Computed values

- monoclinic Cd3Mg2S2Se3 (Cm), (010)-oriented surface, 4.2 Å film: DFT-PBEsol calculated smallest valence-to-conduction band gap at the same k-point 2.458 eV
- orthorhombic AlYO3 (Pmc21): HSEsol calculated smallest valence-to-conduction band gap at the same k-point 6.008 eV
- rhombohedral Po2Bi2S (R-3m), sheet, 1 layer: HSEsol calculated smallest valence-to-conduction band gap at the same k-point 1.218 eV
- monoclinic Ga4InP4As (Cm), (010)-oriented surface, 7.9 Å film: HISS+SOC calculated smallest valence-to-conduction band gap at the same k-point 2.384 eV
- AgAlSe2 (R-3m): hybrid DFT (HSE06) calculated smallest valence-to-conduction band gap at the same k-point 2.270 eV [measured: AgAlSe2 (I-42d): band gap = 2.7 eV (powder, diffuse reflectance)]
- monoclinic AlGa2AsSe3 (Cm): WC calculated smallest valence-to-conduction band gap at the same k-point 0.319 eV
- tetragonal BiAgCs2Cl6 (I4/m), (100)-oriented surface, 11.3 Å film: DFT-PBEsol calculated smallest valence-to-conduction band gap at the same k-point 1.777 eV
- trigonal InBaLiCl6 (P312): hybrid DFT (HSE06) calculated smallest valence-to-conduction band gap at the same k-point 5.245 eV
- CdCl2 (R-3m), sheet, 3 layers: DFT (LDA) calculated smallest valence-to-conduction band gap at the same k-point 3.402 eV [measured: bulk CdCl2 (R-3m): band gap = 6.4 eV (single crystal, near-normal-incidence reflectance)]
- YScCS (R3m): hybrid DFT (HSE06) calculated smallest valence-to-conduction band gap at the same k-point 0.965 eV
- orthorhombic NaCN4H3O (Pmma): rev-vdW-DF2 calculated smallest valence-to-conduction band gap at the same k-point 4.644 eV
- rhombohedral Sn2CdPb2S5 (R-3m), (11-20)-oriented surface, 8.1 Å film: hybrid DFT (HSE06) calculated smallest valence-to-conduction band gap at the same k-point 1.946 eV